Simulation summary

[PET-OMat-S (machine-learned potential)] La2AuCoSb4 (P-4m2, #115): E_f = -0.7 eV per atom
[PET-MAD-S 1.6 (machine-learned potential)] ordered Ga0.5Al0.5Sb (R3m, #160), ε_biax = +0.5% in the (0001) plane: mean atomic volume = 29 Å³/atom
[r2SCAN] ScSbO4 (I-4, #82) (remark: doubtful): directionally averaged hole effective mass (harmonic mean) = 4.229 m₀
[PBE] beta-Sn3N4 (P63/m): mean atomic volume = 17 Å³/atom
[PBE] TiSiC2 (P3m1, #156), external pressure of 12 GPa: ΔV/V0 = -5.726 %
[r2SCAN] Ba2ZrSnO6 (P4/mmm), +1.2% biaxial strain in the (001) plane: electron effective mass = 0.32 m₀
[PBE] ordered Hf0.25Zr0.75S2 (Pmm2, #25): ρ = 4.732 g/cm3, average nearest-neighbor distance = 2.545 angstrom, cell parameter a = 4.408 angstrom, unit-cell edge length b = 8.805 angstrom, cell parameter along the c axis = 6.407 angstrom, mean distance between the sulfur site and the 2 closest atoms = 2.549 angstrom
[PBEsol] Li2RhGa (F-43m): E_f = -0.5 eV per atom
[MACE-MPA-0 (machine-learned potential)] Cu4BN2Cl (P4/mmm, #123) (remark: without LO-TO splitting): highest optical phonon frequency at Γ = 1396 1/cm
[LDA] CdZn2Te3 (P3m1): mean atomic volume = 29 Å³/atom
[LDA] Ca2BiTaO6 (I4/m, #87), external pressure of 2 GPa: ΔV/V0 = -1.307 %
[MACE-MPA-0 (machine-learned potential)] Cs3NiF5 (P4/mbm, #127) (remark: without LO-TO splitting): highest optical phonon frequency at Γ = 473 1/cm
[WC] B2 VRu, ε_biax = +2% in the (001) plane: density of electronic states g(E) within roughly 0.2 eV on either side of the Fermi level = 1.538 states/eV per atom, mean Fermi velocity ⟨vF⟩ = 3.064 10⁵ m/s
[PBEsol] Pd3Ta (I4/mmm), on the lattice of Pd3Cu: average nearest-neighbor distance = 2.680 angstrom, mean distance between the tantalum site and the 12 closest atoms = 2.695 angstrom
[PET-MAD-S 1.6 (machine-learned potential)] Ag5CuIn2 (Pm, #6): E_f = 0.0 eV per atom
[PET-MAD-S 1.6+D3(BJ) (machine-learned potential)] ordered W0.5Mo0.5Se1.5Te0.5 (P3m1, #156), under biaxial strain of +2% in the (0001) plane, other dimensions fixed: strain energy per atom = 9.784 meV atom⁻¹, average in-plane stress (tensile positive) = 3.495 GPa
[r2SCAN] IrCoAl4 (P4/mmm, #123): lowest q = 0 optical phonon frequency ν_opt (minus sign if imaginary) = 129.8 1/cm
[MACE-MPA-0 (machine-learned potential)] GaAlN2 (P3m1), -1.5% uniaxial strain along [1-100]: lowest q = 0 optical phonon frequency ν_opt (minus sign if imaginary) = 172.4 1/cm
[HSE06+D3(BJ)] TaSbO5 (Pm, #6): calculated band gap = 3.0 eV
[PET-OMat-S+D3(BJ) (machine-learned potential)] TiSi5N8 (I-4, #82): E_f = -1.2 eV per atom
[LDA] Nb3WS8 (Imm2, #44) (remark: doubtful): density of electronic states g(E) within roughly 0.4 eV on either side of the Fermi level = 0.558 states/eV per atom
[GW (G0W0 from PBE)] ordered RuGe0.25Si0.75 (R3, #146) (remark: doubtful: the step to a band edge, which was taken from another method's bands, may not hold here): calculated direct band gap = 0.394 eV
[PBEsol] PdAu (R-3m, #166), ε_biax = +2.4% in the (0001) plane (remark: without LO-TO splitting): highest optical phonon frequency at Γ = 204 1/cm
[PET-OMat-S (machine-learned potential)] cubic BaSi2: mean atomic volume = 26 Å³/atom [experimental value: BaSi2 (P-3m1): volume 25.20 Å³/atom (diffraction)]
[vdW-DF-cx] RbGaH4 (I-4m2): calculated band gap = 3.9 eV
[MACE-MPA-0 (machine-learned potential)] ordered In0.5Ga0.5CuO2 (P-3m1, #164): elastic stiffness c44 = 27.30 GPa, Poisson's ratio νH in the Hill approximation = 0.347, longitudinal sound velocity vl (polycrystalline) = 5.579 km/s, aggregate shear-wave velocity VS = 2.697 km/s, Debye temperature from elastic constants = 384.4 K
[MACE-MPA-0 (machine-learned potential)] PdNi3GeSi3 (Pm, #6) (remark: without LO-TO splitting): highest optical phonon frequency at Γ = 372 1/cm
[rigid-ion Morse (force field)] ordered Mg0.5Zn0.5SiO3 (Cm, #8), +2% strain applied along the [010] axis: strain energy per atom = 3.593 meV atom⁻¹, σ (uniaxial, tension positive) = 5.683 GPa
[PBE+D3(BJ)] TiBiO3 (R-3, #148): mean atomic volume = 14 Å³/atom
[BLYP] bcc Fe (Im-3m): magnetic moment per atom = 2.3 μB per atom [experimental value: saturation moment per atom 2.2 μB (bulk)]
[SevenNet-l3i5 (machine-learned potential)] ordered AlSb0.8As0.2 (R3m, #160): lowest q = 0 optical phonon frequency ν_opt (minus sign if imaginary) = 33.00 1/cm
[PBE] Li2SbNbO6 (R-3, #148): mean atomic volume = 11 Å³/atom